Calculated properties

Zn₂STe (P3m1) (-2.25% uniaxial strain parallel to [11̄00]) was studied in Stillinger-Weber (force field), where its cell volume per atom equals 24.0 Å3/atom.
Within GGA-PBE, WMo3Se4Te4 (Imm2) (+2.25% biaxial strain in the (010) plane, other dimensions held) is found to have an electron band mass of 0.65 mₑ.
the yttrium scandium gallium nitride YSc₂GaN₄ (R3m) was studied in GGA-PBEsol, where its hole conductivity effective mass (directional harmonic mean) equals 0.651 mₑ.
Within GGA-PBEsol, the scandium indium yttrium nitride Sc₂InY₂N₅ (Immm) is found to have an electron band mass of 0.29 mₑ.
Pt₈In₂Bi intermetallic (P4/mmm) was studied in rev-vdW-DF2, where its density of states N(E) averaged over approximately EF ± 0.4 eV equals 0.492 states/eV per atom.
the cesium potassium magnesium telluride CsKMgTe₂ (P4̄m2) was studied in PET-OMAD-S (machine-learned potential), where its bulk modulus B equals 21 GPa.
the yttrium scandium indium nitride YScInN₃ (I4mm) (biaxially strained by +2% in the (100) plane, cell otherwise fixed) was studied in GLLB-SC, where its computed minimum direct band gap equals 1.740 eV.
the lead titanium tin oxide Pb₂TiSnO₆ (P4/mmm) (keeping the Ca₂TiSnO₆ lattice) was studied in GGA-PBEsol (remark: doubtful), where its electron band mass equals 0.68 mₑ.
Al₄S₃Se₃ (P2/m) (-1.5% uniaxial strain parallel to [100]) was studied in HSE06@PBE, where its computed minimum direct band gap equals 1.305 eV.
Within GGA-PBE, the hafnium zirconium niobium nitride HfZrNbN₃ (P3m1) is found to have a density of states N(E) averaged over approximately EF ± 0.2 eV of 0.365 states/eV per atom.
Within PET-OMAD-S (machine-learned potential), the rubidium palladium selenide Rb₂Pd₃Se₄ (Fddd) is found to have an E_f of -0.71 eV/atom.
In the lab, HfO2 (monoclinic, P21/c) at ambient pressure shows a smallest direct gap of 5.61 eV (powder, 300 K, diffuse reflectance). Within B3LYP, the hafnium oxide HfO₂ (Pca2₁) (at p = 10 GPa) is found to have a computed minimum direct band gap of 6.767 eV.
Within PBE+U, the calcium palladium vanadium oxide Ca₂PdVO₅ (P1̄) is found to have an E_f of -2.44 eV/atom.
Within r²SCAN, a 2D slab of Ga₄Se₃S is found to have an electron band mass of 0.25 mₑ.
As measured, unstrained SiO2 (P42/mnm) has a volume of 7.79 Å³/atom (diffraction). Within DFT-LDA, stishovite (SiO₂) (P4₂/mnm) (-1.2% uniaxial strain parallel to [110]) is found to have a cell volume per atom of 7.5 Å3/atom.
Within rev-vdW-DF2, the tin zinc oxide Sn₇ZnO₈ (Cm) (+1% uniaxial strain parallel to [100]) is found to have a lattice parameter along the a axis of 5.274 Å, a b lattice parameter of 4.467 Å, a c of 23.43 Å, a density of 6.192 g cm⁻³, an avg. NN distance rNN of 2.139 Å and a shortest Sn–neighbor distance in the first coordination shell of 2.143 Å.
Within GGA-PBE, the barium strontium titanium oxide BaSrTi₂O₆ (Fm3̄m) (remark: doubtful: it includes the strain energy of another functional's geometry) is found to have an energy relative to the P4/mmm ordering with 33% unlike pairs of 6.680 meV atom⁻¹.
Within r²SCAN, Mg₆AlSn intermetallic (P6̄m2) (+2.25% isotropic strain within the (112̄0) plane) is found to have a computed Eg of 0.00 eV.
Al₄P₃Sb (Cm) was studied in LAK, where its cell volume per atom equals 22.9 Å3/atom.
Within GGA-PBE, YCd₄SbO₄ (P4/mmm) is found to have a polycrystalline shear modulus in the Voigt-Reuss-Hill approximation of 25.92 GPa, an E_VRH of 69.73 GPa, a stiffness matrix element C11 of 111.8 GPa, a stiffness matrix element C12 of 82.08 GPa, a stiffness matrix element C13 of 47.77 GPa and a stiffness matrix element C33 of 104.2 GPa.
ω-Ti (+1.6% isotropic strain within the (112̄0) plane) was studied in GGA-PBE, where its density of states N(E) averaged over approximately EF ± 0.2 eV equals 1.023 states/eV per atom, its strain energy Es equals 6.156 meV atom⁻¹ and its mean in-plane stress σ∥ (positive = tensile) equals 3.421 GPa.
Experimentally, CsPbI3 (Pnma) has a volume of 44.51 Å³/atom (295 K, diffraction). α-CsPbI3 (Pm-3m) was studied in GGA-PBEsol, where its cell volume per atom equals 49.1 Å3/atom.
Within PET-OMat-S (machine-learned potential), InScNP (P3m1) (keeping the InScNAs lattice) is found to have a lowest zone-center optical phonon frequency (negative if imaginary) of 88.02 cm⁻¹.
Ge₃Si₁₁ (Imm2) (at p = 3 GPa) was studied in GGA-PBE, where its hole conductivity effective mass (directional harmonic mean) equals 0.199 mₑ.
Pb5S3Te2 (I4/mmm) (+1.5% biaxial strain in the (110) plane) was studied in rev-vdW-DF2, where its cell volume per atom equals 32.0 Å3/atom.
Within optB88-vdW, WZrS3Te (P-6m2) (remark: doubtful) is found to have a density of states N(E) averaged over approximately EF ± 0.4 eV of 0.326 states/eV per atom.
Within SevenNet-0 (machine-learned potential), HfSnSi₂O₈ (P3) is found to have a cell volume per atom of 20.3 Å3/atom.
Within TASK, the lead strontium titanium oxide PbSrTi₂O₆ (Fm3̄m) (remark: doubtful) is found to have an electron band mass of 0.70 mₑ.
As measured, FeCO3 (R-3c) has an ordered moment of 5 μB (calcite type, for Fe, neutron diffraction). calcite-type FeCO₃ was studied in GGA-PBEsol, where its density of states N(E) averaged over approximately EF ± 0.2 eV equals 0.923 states/eV per atom, its spin polarization near EF equals -100 % and its maximum spin magnetic moment on a single atom equals 3.579 μB.
Measurements on VBO3 (R-3c) find a = 4.573, c = 14.32 Å (diffraction). calcite-type VBO₃ (ferromagnetic order) was studied in GGA-PBE, where its lattice parameter along the a axis equals 4.647 Å, its c equals 14.70 Å, its density equals 3.978 g cm⁻³ and its avg. NN distance rNN equals 1.519 Å.
Within vdW-DF-cx, rock salt RbH (Fm3̄m) (biaxially strained by +1.5% in the (001) plane, cell otherwise fixed) is found to have a lowest zone-center optical phonon frequency (negative if imaginary) of 385.2 cm⁻¹.
HfWFe₂ intermetallic (P4/mmm) was studied in GGA-PBEsol, where its E_f equals -0.08 eV/atom.